1. α-elemental tin, (0 0 1) facet, 16.3-Å-thick slab passivated with hydrogen: DFT-PBE conduction band minimum below the vacuum level 4.47 eV
2. Pb3 S1 Se1 Te1 (P3m1, No. 156), (11$\bar{2}$0) facet, 6.5 Å thick film: DFT-PBE conduction band minimum below the vacuum level 3.93 eV
3. Al1 In1 N2 (Pmc2$_1$, No. 26), (0 1 0) facet, 11.5 Å thick film: DFT-PBE conduction band minimum below the vacuum level 4.11 eV
4. Hf1 S1 Se1 (P3m1, No. 156), two-dimensional crystal, 1L: DFT (LDA) conduction band minimum below the vacuum level 5.30 eV
5. Ga1 In1 Se3 (R3m, No. 160), two-dimensional crystal, 1L: hybrid DFT (HSE06) (remark: doubtful) conduction band minimum below the vacuum level 5.50 eV
6. Cr2 Ge1 Se6 Si1 (R3, No. 146), two-dimensional crystal, 1L: DFT (r2SCAN) conduction band minimum below the vacuum level 4.67 eV
7. Al6 As5 P1 (P31m, No. 157), (10$\bar{1}$0) facet, 12.1 Å thick film: DFT-PBE conduction band minimum below the vacuum level 3.84 eV
8. Mn1 Pt1 S4 (P2/m, No. 10), two-dimensional crystal, 1L: DFT (LDA) conduction band minimum below the vacuum level 5.92 eV
9. wurtzite indium monoantimonide (P6$_3$mc, No. 186), (10$\bar{1}$0) facet, 16.2 Å thick film: hybrid DFT (HSE06) conduction band minimum below the vacuum level 4.01 eV [expt.: InSb (cubic, F-43m): electron affinity 4.59 eV]
10. Mg1 O8 Sn6 Zn1, two-dimensional crystal: HSE06@PBE (remark: doubtful) conduction band minimum below the vacuum level 2.52 eV
11. aluminium monoxycarbide (Al$_2$CO) (P$\bar{6}$m2, No. 187), (11$\bar{2}$0) facet, 5.2 Å thick film: r²SCAN+rVV10 conduction band minimum below the vacuum level 2.90 eV
12. W4SeS7 (R3m), sheet, 2 layers: DFT (LDA) (remark: doubtful) conduction band minimum below the vacuum level 4.30 eV
13. GeCSi6 (Cm), (010) surface, 7.4 Å film: DFT-PBE conduction band minimum below the vacuum level 4.90 eV
14. Ag4 Br5 Na1 (C2/m, No. 12), (1 0 0) facet, 12.0 Å thick film: DFT (LDA) conduction band minimum below the vacuum level 5.43 eV
15. Al2 As2 In1 P1 (Imm2, No. 44), (1 0 0) facet, 6.1 Å thick film: DFT-PBE conduction band minimum below the vacuum level 4.83 eV
16. silicon(IV) oxide (SiO$_2$) (I$\bar{4}$, No. 82), (1 1 0) facet, 6.3 Å thick film: DFT-PBE conduction band minimum below the vacuum level 4.71 eV [expt.: SiO2 (amorphous): electron affinity 0.9 eV (298 K)]
17. 6H-zinc monosulfide, (10$\bar{1}$0) facet, 7.5 Å thick film: DFT-PBEsol conduction band minimum below the vacuum level 3.99 eV [expt.: ZnS (cubic, F-43m): electron affinity 3.9 eV (298 K)]
18. cassiterite (tin(IV) oxide), (1 0 0) facet, 9.5 Å thick film: DFT (r2SCAN) conduction band minimum below the vacuum level 6.31 eV [expt.: SnO2 (P42/mnm): electron affinity 4.5 eV]
19. HgTe, (110) film, about 14 Å thick: DFT-PBE conduction band minimum below the vacuum level 4.66 eV
20. B1 sodium bromide, (0 0 1) facet, 6.0 Å thick film: HSE06@PBE conduction band minimum below the vacuum level 1.99 eV [expt.: NaBr (Fm-3m): electron affinity 0.4 eV (experimental parameter quoted from the review by Poole et al.)]
21. In2 P1 Sb1 (P3m1, No. 156), (11$\bar{2}$0) facet, 8.9 Å thick film: DFT-PBE conduction band minimum below the vacuum level 3.96 eV
22. Mg2ZnO3 (C2/m), (010) surface, 9.1 Å film: DFT-PBE conduction band minimum below the vacuum level 3.67 eV
23. Si4C3Ge (Cm), (010) surface, 6.4 Å film: DFT-PBEsol conduction band minimum below the vacuum level 4.37 eV
24. Mg2CdZnO4 (P4mm), (110) surface, 11.0 Å film: PBE0@PBE conduction band minimum below the vacuum level 2.97 eV
25. CdCl2 (R-3m), sheet, 1 layer: r²SCAN+D4 conduction band minimum below the vacuum level 3.66 eV
26. N2 Sc1 Y1, (110)-cut slab, around 10 Å thick, {100} surface in the parent cubic setting, substitutional In on the outermost Y sites: hybrid DFT (HSE06) conduction band minimum below the vacuum level 3.50 eV
27. hafnium titanate (HfTiO$_4$) (P$\bar{4}$2$_1$m, No. 113), (1 0 0) facet, 7.0 Å thick film: DFT (LDA) conduction band minimum below the vacuum level 5.22 eV
28. Bi1 Sb1 Se1 Te2 (C2/m, No. 12), two-dimensional crystal, 2 ML: PBE+D3(BJ) conduction band minimum below the vacuum level 4.45 eV
29. S1 Se1 Tl1 Yb1 (R3m, No. 160), (11$\bar{2}$0) facet, 8.4 Å thick film: DFT-PBE (remark: 4f levels left out) conduction band minimum below the vacuum level 4.09 eV
30. Hf1 O4 Sn1 (Cmmm, No. 65), (1 0 0) facet, 10.2 Å thick film: DFT (r2SCAN) conduction band minimum below the vacuum level 5.84 eV
31. Cd2 S4 Se1 Zn3 (R3m, No. 160), (11$\bar{2}$0) facet, 6.0 Å thick film: DFT (LDA) conduction band minimum below the vacuum level 4.11 eV
32. N3 Sc2 Y1 (I4/mmm, No. 139), (1 1 0) facet, 6.9 Å thick film: DFT-PBEsol conduction band minimum below the vacuum level 3.16 eV